Formula, Symmetry, Method, Result, expt.
NbNiSn, "F-43m, cubic", MACE-MPA-0 (machine-learned potential), lowest Γ-point phonon frequency excluding acoustic modes (imaginary reported as negative) 194.9 cm^-1, -
Nb5IrRh4, "P4/mmm, tetragonal", r2SCAN, "near-Fermi-level density of states (DOS, window half-width ≈ 0.2 eV) 0.790 states/eV per atom", -
Heusler HfPd2Sn, -, MACE-MPA-0 (machine-learned potential), longitudinal acoustic velocity (polycrystalline average) 4.128 km/s; aggregate shear-wave velocity V_S 1.862 km/s; Debye temperature Θ_D from the average sound velocity 238.6 K, "HfPd2Sn (I4/mmm): Debye temperature 171 K (polycrystal, calorimetric, T³ term of the low-temperature specific heat)"
Ca2NbN3, "C2/c, monoclinic", PET-OMat-S (machine-learned potential), heat of formation -1.20 eV/atom, -